Calculated properties

With PBEsol, we obtain for CoIr2NiSi4 in Pm (remark: doubtful: it includes the strain energy of another functional's geometry) an energy of formation of -0.6 eV/atom.
In experiments on unstrained PbTiO3 (P4mm), the volume is 12.68 Å³/atom (298 K, diffraction). Calculations on tetragonal lead titanate in P4mm (+1% (110) biaxial strain) with PBEsol yield a volume of 13 Å³/atom.
With PBEsol, we obtain for HfPtSi in F-43m a lowest optical phonon at the zone centre (negative if imaginary) of 184.6 cm⁻¹.
With MACE-MPA-0 (machine-learned potential), we obtain for iron diantimonide in I4/mcm (under uniaxial strain of +0.5% in the [001] direction) an energy relative to the unstrained cell of 0.137 meV/atom and a uniaxial stress, positive in tension of 0.457 GPa.
Calculations on Al2PAs in P-4m2 with PBE yield an elastic constant C13 of 53.27 GPa, an elastic constant C33 of 114.3 GPa, an elastic constant C44 of 56.62 GPa, a Poisson's ratio (Hill average) of 0.249, a Vickers hardness (empirical estimate) of 6.714 GPa and a longitudinal speed of sound in a polycrystal of 6.676 km/s.
With revPBE, we obtain for HfVN2 in Imm2 (remark: doubtful: it includes the strain energy of another functional's geometry) an energy of formation of -1.0 eV/atom.
Calculations on Sn2AsI in R-3m (6 GPa) with LDA yield a change in volume of -9.749 %.
With r2SCAN, we obtain for TiWO5 in I4mm an energy of formation of -2.6 eV/atom.